Calculated properties

HSE06 hybrid DFT predicts that hexagonal Cs₂S in P6₃/mmc has a calculated minimum direct band gap of 3.03 eV.

r2SCAN meta-GGA predicts that tetragonal CdZnTe₂ in I4̄2d has a mass density of 5.67 g/cc, a decomposition energy ΔE_d (compound minus competing phases) of 5 meV atom⁻¹ and an atomization energy per atom of 2.33 eV/atom.

r2SCAN meta-GGA gives cubic Al₄GeC₂ in Fd3̄m a formation enthalpy of -0.10 eV/atom.

r2SCAN+rVV10, quasi-harmonic to first order gives CdIn2GeAs4 in I-42m a r²SCAN orientation-averaged coefficient of linear thermal expansion at 300 K of 5.6 ×10⁻⁶ K⁻¹, a r2SCAN average linear TEC in the range 300–1000 K of 6.1 ×10⁻⁶ K⁻¹, a r2SCAN Grüneisen parameter γ at 300 K of 0.70 and a (∂P/∂T)_V at 300 K (r2SCAN) of 1.03 MPa/K.

GGA-PBEsol gives monoclinic Ti₃CrCo₄Si₄ in Pm a volume per atom of 12.3 Å³ per atom.

r2SCAN+rVV10 gives rhombohedral SrAg₂F₄ in R3̄m an elastic shear modulus of 12 GPa and a modulus of elasticity of 34 GPa.

r2SCAN meta-GGA gives tetragonal In₇Ge₃ in I4/mmm a volume per atom of 25.4 Å³ per atom.

r2SCAN meta-GGA gives tetragonal Sr₂TeO₅ in I4/mcm a calculated minimum direct band gap of 2.75 eV.

r2SCAN+rVV10 gives the (210) surface of Cr4Pd in I4/m a workfunction of 4.38 eV.

r2SCAN meta-GGA gives orthorhombic Ti₂GeO₂ in Immm a mass density of 5.33 g/cc, a decomposition energy ΔE_d (compound minus competing phases) of 165 meV atom⁻¹, an atomization energy per atom of 5.92 eV/atom and a total DOS at the Fermi energy of 0.45 per eV per atom.

r2SCAN+DMFT at 600 K with J = 0.9 eV and a fixed double counting, paramagnetic gives tetragonal TiCrMnC in P4/nmm (j: 0.9, double counting: fixed, bands: r2scan, kelvin: 600) a calculated paramagnetic-phase band gap from dynamical mean-field theory of 0.0 eV, a largest persistent on-site moment along one axis in the paramagnetic DMFT solution of 1.67 μ_B and a maximum instantaneous local moment along a single axis (DMFT) of 2.66 μ_B.

r2SCAN meta-GGA predicts that tetragonal Mn₃CAs in P4̄m2 has an elastic shear modulus of 37 GPa and a modulus of elasticity of 98 GPa.

r2SCAN meta-GGA predicts that tetragonal WFe₄SiB₂ in I4/mcm has a volume per atom of 10.7 Å³ per atom.

r2SCAN+U gives triclinic Pt₂CrTiO₆ in P1̄ a mass density of 8.98 g/cc, a decomposition energy ΔE_d (compound minus competing phases) of 61 meV atom⁻¹ and a total DOS at the Fermi energy of 0.09 per eV per atom.

the RPA on formation and cohesion (on r2SCAN's orbitals) predicts that CrB-type ZrPt (remark: from hcp Zr) has an E_f (RPA) of -1.13 eV/atom. In the lab, it shows a formation enthalpy of -0.99 eV/atom.

r2SCAN+rVV10 predicts that Zr2Se5 in P21/m has a formation enthalpy of -1.38 eV/atom.

r2SCAN meta-GGA predicts that V₂SnC MAX phase in P6₃/mmc has a mass density of 7.14 g/cc, a decomposition energy ΔE_d (compound minus competing phases) of 44 meV atom⁻¹, an atomization energy per atom of 5.44 eV/atom and a total DOS at the Fermi energy of 0.56 per eV per atom.

r2SCAN+rVV10 predicts that ScBi3As4 in P4/mmm has a formation enthalpy of -0.16 eV/atom.

r2SCAN+rVV10 gives a (110)-oriented surface of cubic In₅SnBi₃ in P4̄3m a surface energy γ of 0.47 J/m^2.

r2SCAN+U gives monoclinic SrCrF₆ in C2/m (remark: the magnetic order is undecided) a largest local moment of 1.62 μ_B, a magnetization of 0.23 T and a lowest energy among non-FM spin configurations, referenced to FM of 1 meV per magnetic atom.

r2SCAN meta-GGA predicts that NaSbO3 in Fd-3m has a net magnetic moment μ of 0.00 μB/atom.

r2SCAN meta-GGA predicts that the (11-20) surface of ZrTi2Mn3 in R3m has a workfunction of 3.91 eV.

r2SCAN meta-GGA predicts that Sr2OTe in I-42d has a formation enthalpy of -2.35 eV/atom.

r2SCAN+rVV10 predicts that trigonal CuTa₂Se₄ in P3m1 (non-spin-polarized) has a mass density of 8.74 g/cc, an atomization energy per atom of 5.28 eV/atom and a total DOS at the Fermi energy of 0.379 per eV per atom.

r2SCAN meta-GGA predicts that MnNb4Te4 in P4/m has a net magnetic moment μ of 0.00 μB/atom.

r2SCAN meta-GGA predicts that orthorhombic Cr₃C₂ (non-spin-polarized) has a B_0 of 341 GPa. When Cr3C2 (Pnma) is measured, the bulk modulus is 292 GPa (powder, synchrotron XRD in a diamond anvil cell to 44.5 GPa).

r2SCAN+rVV10 predicts that monoclinic CuAuTa₂Se₅ in Pm has a volume per atom of 21.6 Å³ per atom.

r2SCAN meta-GGA gives rhombohedral InF₃ in R3̄c a calculated band gap E_g of 5.12 eV. When InF3 (R-3c) is measured, the band gap is 8.2 eV.

r2SCAN+rVV10 predicts that a (112)-oriented surface of tetragonal NaCuTe in P4/nmm has a surface energy γ of 0.40 J/m^2.

r2SCAN+U predicts that FeOCl in Pca21 has a B_0 of 12 GPa. In experiments on FeOCl (FeOCl type, Pmmn), the bulk modulus is 45 GPa (6 K, XRD equation of state).

r2SCAN+U gives orthorhombic Ca₂Cu₃O₅ in Cmmm a B_0 of 127 GPa.

r2SCAN meta-GGA gives monoclinic AgZnAlO₃ in P2₁/m a volume per atom of 11.4 Å³ per atom.